Simulation summary

## PbTiO2Se in P4/mmm
vdW-DF-cx results
volume: 16.4 Å³ per atom

## h-BN in P6_3/mmc, at 1.5 GPa
LDA (VWN) results
computed band gap: 3.21 eV
expt.: BN (hexagonal, P63/mmc) at ambient pressure: band gap = 6.4 eV (approximate)

## Nb5Si3 in P6_3/mcm
PET-OMAD-S (machine-learned potential) results
energy of formation: -0.66 eV per atom
expt.: Nb5Si3 (I4/mcm): formation enthalpy = -452.2 kJ/mol

## La2CoNi7Zn2 in P-6m2, +2% biaxial strain in the (0001) plane
PBEsol results
volume: 14.6 Å³ per atom

## orthorhombic CoSb2, -1% uniaxial strain along [010]
PBE results
density of states within about 0.2 eV of the Fermi level: 0.319 states/eV per atom

## LaYSc2O6 in R32
r2SCAN results
volume: 12.9 Å³ per atom

## NbW in Cmmm, -1.5% uniaxial strain along [010]
PBE results
remark: without LO-TO splitting
top optical phonon: 224 cm⁻¹

## Ga6AlP3As4 in R3m, +1.5% uniaxial strain along [11-20]
PBEsol results
volume: 21.7 Å³ per atom

## kyanite (Al2SiO5) in P-1, -1.5% uniaxial strain along [001]
HSE06@PBE results
computed smallest direct gap: 7.931 eV
expt.: unstrained Al2SiO5 (kyanite, P-1): band gap = 9.4 eV (300 K, normal-incidence specular reflectance)

## CSi3 in P-4m2, +0.75% shear strain between [100] and [001]
r2SCAN results
density of states within about 0.2 eV of the Fermi level: 0.101 states/eV per atom

## GaScBN3 in P3m1
PET-OMAD-S (machine-learned potential) results
energy of formation: -0.76 eV per atom

## HfSnSe4, 2D form
PBEsol results
mean distance to the nearest neighbour: 2.672 Å
height between the outermost atoms: 3.176 Å
lattice constant a: 3.701 Å
lattice constant b: 6.653 Å
mean distance from the Se site to its 3 nearest neighbours: 2.693 Å

## rock-salt CaS, -0.75% biaxial strain in the (001) plane
PET-MAD-S 1.6 (machine-learned potential) results
volume: 22.9 Å³ per atom
expt.: unstrained CaS (Fm-3m): volume = 23.03 Å³/atom (diffraction)

## BaFCl in P4/nmm
LDA results
shear modulus (Hill average): 22.31 GPa
Young's modulus (Hill average): 59.06 GPa
elastic constant C11: 87.89 GPa
elastic constant C12: 32.98 GPa
elastic constant C13: 45.89 GPa
expt.: C11 = 71.9 GPa (sound velocities), C12 = 28.2 GPa (sound velocities), C13 = 31.9 GPa (sound velocities)

## Hf2RuNiSi2 in R-3m
PET-OMat-S (machine-learned potential) results
volume: 17.4 Å³ per atom

## Ga2AlN3 in P3m1, at 3 GPa
PBEsol results
mean electron mass: 0.23 electron masses

## IrPt in Pm-3m
MACE-MPA-0 (machine-learned potential) results
energy of formation: 0.39 eV per atom

## HfNi12Ga3 in P4/mmm, +1% biaxial strain in the (001) plane
LDA results
net moment: 0.00 μB per atom

## SnGeSiS6 in Cc
LAK results
remark: doubtful
hole mass (harmonic mean over directions): 1.325 m_e

## Cu2O in Pn-3m
PBEsol results
remark: without LO-TO splitting
top optical phonon: 659 cm⁻¹
expt.: highest zone-centre phonon = 79 meV (Γ4- (Γ15-) mode)

## Mn in Fmmm, at 15 GPa
PET-OMat-S (machine-learned potential) results
volume: 10.3 Å³ per atom
expt.: Mn (I-43m) at ambient pressure: volume = 12.20 Å³/atom (diffraction)

## Pb3Ti2SnO9 in Cm, +4.5% shear strain between [001] and [010]
r2SCAN results
mean distance to the nearest neighbour: 2.020 Å
shortest distance from Pb to its first shell of neighbours: 2.417 Å
longest distance from Pb to its first shell of neighbours: 3.008 Å

## CoNi3Ge2Si2 in Pm
r2SCAN results
density of states within about 0.2 eV of the Fermi level: 0.262 states/eV per atom

## ScTaSbP in P-6m2
PBEsol results
lattice constant a: 3.662 Å
lattice constant c: 13.25 Å
density: 8.172 g/cm³
mean distance to the nearest neighbour: 2.594 Å
shortest distance from Ta to its first shell of neighbours: 2.476 Å
longest distance from Ta to its first shell of neighbours: 2.476 Å